Computed values

LiNi<sub>2</sub>H<sub>3</sub>P<sub>4</sub>O<sub>14</sub> in Cc | HSE06, on the structure from r2SCAN+U, of the electrons alone, at long wavelengths | Δn 0.023 | optical index n 1.603
Na<sub>6</sub>Ni<sub>3</sub>MnSb<sub>2</sub>O<sub>12</sub> in P2 | HSE06, on the structure from r2SCAN+U, of the electrons alone, at long wavelengths | Δn 0.212 | optical index n 1.836
AlGeO<sub>3</sub> in P-31m | HSE06, of the electrons alone, at long wavelengths | Δn 0.083 | optical index n 1.790
magnesium aluminate spinel | r2SCAN, of the electrons alone, at long wavelengths | Δn 0.000 | optical index n 1.703; vs observed: refractive index = 1.717 (spinel, single crystal, at 589 nm)
lithium zinc germanate (Li<sub>2</sub>ZnGeO<sub>4</sub>) in Pmn2<sub>1</sub> | r2SCANh, of the electrons alone, at long wavelengths | Δn 0.073 | optical index n 1.730
Lu<sub>4</sub>As<sub>2</sub>O<sub>9</sub> in P1 | r2SCANh, of the electrons alone, at long wavelengths | Δn 0.080 | optical index n 1.853
magnesium molybdenum oxide Mg<sub>3</sub>MoO<sub>6</sub> in R-3 | r2SCAN, of the electrons alone, at long wavelengths | Δn 0.050 | optical index n 2.076
mullite-type Bi<sub>2</sub>Ga<sub>4</sub>O<sub>9</sub> | r2SCAN, of the electrons alone, at long wavelengths | Δn 0.059 | optical index n 2.075; vs observed: refractive index = 2.089 (at 580 nm, least principal value, prism method)
MgSb2O4 in P42/mbc | r2SCAN, of the electrons alone, at long wavelengths | Δn 0.081 | optical index n 2.050
chromium metaphosphate (CrP<sub>3</sub>O<sub>9</sub>) in Cc | HSE06, on the structure from r2SCAN+U, of the electrons alone, at long wavelengths | Δn 0.022 | optical index n 1.658
TiSn2O6 in P42/mnm | r2SCANh, of the electrons alone, at long wavelengths | Δn 0.130 | optical index n 2.140
aluminum chromium oxide Al<sub>3</sub>CrO<sub>6</sub> in R3 | HSE06, on the structure from r2SCAN, of the electrons alone, at long wavelengths | Δn 0.012 | optical index n 1.880
lanthanum gallium garnet (La<sub>3</sub>Ga<sub>5</sub>O<sub>12</sub>) in Ia-3d | HSE06+D3, of the electrons alone, at long wavelengths | Δn 0.000 | optical index n 1.943
magnesium orthosilicate (Mg<sub>2</sub>SiO<sub>4</sub>) in Cmc2<sub>1</sub> | r2SCAN0, of the electrons alone, at long wavelengths | Δn 0.035 | optical index n 1.714; vs observed: Mg2SiO4 (forsterite, Pnma): size of the birefringence = 0.035 (at 589 nm, gamma minus alpha); Mg2SiO4 (olivine): refractive index = 1.651 (at 589 nm, mean index)
beta-Si3N4 in P63/m | r2SCAN, of the electrons alone, at long wavelengths | Δn 0.020 | optical index n 2.001; vs observed: refractive index = 2.04 (β, single crystal, at 589 nm, along c, immersion)
Sr4Ta2O9 in P-3c1 | r2SCANh, of the electrons alone, at long wavelengths | Δn 0.038 | optical index n 1.854
Dy2O3 in P-3m1 | PBE0, of the electrons alone, at long wavelengths | Δn 0.042 | optical index n 1.986; vs observed: Dy2O3 (C, Ia-3): refractive index = 1.974 (at 589 nm)
strontium calcium tungsten oxide Sr<sub>2</sub>CaWO<sub>6</sub> in Pmmn | r2SCANh, of the electrons alone, at long wavelengths | Δn 0.034 | optical index n 1.941
Sc<sub>2</sub>GeS<sub>4</sub> in Pnma | HSE06, of the electrons alone, at long wavelengths | Δn 0.147 | optical index n 2.766
Ag2BeSnS4 in I-42m | r2SCAN, of the electrons alone, at long wavelengths | Δn 0.060 | optical index n 2.586
Al<sub>2</sub>GeS in I-42d | r2SCANh, of the electrons alone, at long wavelengths | Δn 0.078 | optical index n 2.909
yttrium indium oxide Y<sub>3</sub>InO<sub>6</sub> in Ia-3 | r2SCAN0, of the electrons alone, at long wavelengths | Δn 0.000 | optical index n 1.872
TlZnAsO<sub>4</sub> in P2<sub>1</sub> | r2SCAN, of the electrons alone, at long wavelengths | Δn 0.007 | optical index n 1.882
ZnSn(BO<sub>3</sub>)<sub>2</sub> in R-3 | r2SCANh, of the electrons alone, at long wavelengths | Δn 0.106 | optical index n 1.828
huntite-type YGa3(BO3)4 in R32 | r2SCANh, of the electrons alone, at long wavelengths | Δn 0.076 | optical index n 1.795
tin niobium oxide SnNbO<sub>4</sub> in Cm | HSEsol, of the electrons alone, at long wavelengths | Δn 0.036 | optical index n 2.304
strontium tantalum oxide Sr<sub>3</sub>Ta<sub>2</sub>O<sub>8</sub> in R-3m | r2SCANh, of the electrons alone, at long wavelengths | Δn 0.032 | optical index n 1.800
Ag<sub>2</sub>CuAsS<sub>4</sub> in Pmn2<sub>1</sub> | r2SCAN, of the electrons alone, at long wavelengths | Δn 0.204 | optical index n 3.067
Li<sub>2</sub>ZnSiSe<sub>4</sub> in I-4 | r2SCANh, of the electrons alone, at long wavelengths | Δn 0.063 | optical index n 2.207
rubidium tantalum oxide Rb<sub>2</sub>Ta<sub>4</sub>O<sub>11</sub> in R-3c | r2SCANh, of the electrons alone, at long wavelengths | Δn 0.077 | optical index n 2.175
Al(IO3)3 in P63 | r2SCAN, of the electrons alone, at long wavelengths | Δn 0.089 | optical index n 1.941
strontium iron oxide Sr<sub>2</sub>Fe<sub>2</sub>O<sub>5</sub> in Ima2 | HSE06, on the structure from r2SCAN+U, of the electrons alone, at long wavelengths | Δn 0.072 | optical index n 2.089